- rock-salt BaS in Fm-3m, at 2 GPa: PBEsol cell volume per atom 31 A^3/atom [experiment: BaS (Fm-3m) at ambient pressure: volume 32.58 Å³/atom (diffraction)]